DFT results

- WSnO4 (Pnna), +1.5% biaxial strain in the (001) plane: r²SCAN volume 14.0 Å³ per atom; vs expt.: unstrained WSnO4 (Pnna): volume = 13.65 Å³/atom (diffraction)
- SrCaNCl (R3̄m): GGA-PBEsol volume 20.3 Å³ per atom
- Au₃Zn (P4/mmm): r2SCAN+SOC volume 16.4 Å³ per atom; vs expt.: Au3Zn (Cmce): volume = 16.26 Å³/atom (diffraction)
- zinc telluride (F4̄3m): GGA-PBEsol volume 27.9 Å³ per atom; vs expt.: volume = 28.22 Å³/atom (diffraction)
- Ag2ZnSnS4 (I-42m), +0.5% biaxial strain in the (001) plane: optB86b-vdW volume 23.0 Å³ per atom
- dicopper sulfide (C2/m): r2SCAN+D3(BJ) (remark: doubtful) volume 14.1 Å³ per atom; vs expt.: Cu2S (P43212): volume = 15.02 Å³/atom (diffraction)
- HfAlC₂ (P4/mmm), -1.2% uniaxial strain along [001]: vdW-DF-cx volume 11.3 Å³ per atom
- V₂CuAl (I4/mmm): GGA-PBEsol volume 12.8 Å³ per atom
- platinum (P6₃/mmc): TM volume 15.1 Å³ per atom; vs expt.: Pt (Fm-3m): volume = 15.09 Å³/atom (diffraction)
- ScIr₂Ga (Fm3̄m): HSE12 volume 14.8 Å³ per atom
- Pb5SnS2Te4 (Pm), -1.2% biaxial strain in the (100) plane: r²SCAN volume 31.7 Å³ per atom
- K4InI3Br2 (C2/m): r²SCAN volume 41.1 Å³ per atom
- ZrWN2 (P-6): r²SCAN volume 11.7 Å³ per atom
- BaSrS2O8 (R-3), at 5 GPa: HSE06 volume 13.6 Å³ per atom
- Ag₂HgBr₂I₂ (P1), +1.5% biaxial strain in the (010) plane: AM05 volume 35.3 Å³ per atom
- alpha-krypton(II) fluoride: SevenNet-0+D3(BJ) (machine-learned potential) volume 20.1 Å³ per atom
- MgZn₄SSe₄ (I4̄m2), +1% uniaxial strain along [001]: vdW-DF3-opt2 volume 22.8 Å³ per atom
- BaEu4La (P4/mmm): r²SCAN volume 45.7 Å³ per atom
- Cs₂NaInI₄ (P2/m): AM05 volume 48.0 Å³ per atom
- Zn₂CuAl (Cmmm): GGA-PBEsol volume 13.7 Å³ per atom
- Rb₂BeO₂ (I4/mmm): HSE06 volume 21.2 Å³ per atom
- ZrCoZn (Cmcm), -1.6% uniaxial strain along [001]: r²SCAN volume 15.1 Å³ per atom
- Rb₂SrSnS₄ (I4̄2m): r2SCAN+D3(BJ) volume 28.6 Å³ per atom
- In₂GaAlN₄ (P4̄2m), -3% biaxial strain in the (001) plane: GFN1-xTB (tight binding) volume 14.3 Å³ per atom
- V₄GeSiN₂ (P6̄m2): PET-OMAD-S (machine-learned potential) volume 11.1 Å³ per atom
- Sn₂As₂Te₅ (P3̄m1), -1% biaxial strain in the (0001) plane: LDA volume 28.3 Å³ per atom
- Cd₂Hg₄SeS₅ (Cm): AM05 volume 25.6 Å³ per atom
- SrHfPt (P4/nmm): HSE06 volume 27.5 Å³ per atom
- kesterite Ag₂ZnSiS₄: PET-MAD-S 1.6 (machine-learned potential) volume 20.8 Å³ per atom
- kesterite copper zinc tin sulphide, -2.4% biaxial strain in the (001) plane: BEEF-vdW volume 20.5 Å³ per atom; vs expt.: unstrained Cu2ZnSnS4 (I-4): volume = 20.02 Å³/atom (293 K, diffraction)
- Lu₂CrO₆ (I4̄2m): r²SCAN volume 12.8 Å³ per atom
- Mg2NiAu3 (R-3m): LDA volume 16.8 Å³ per atom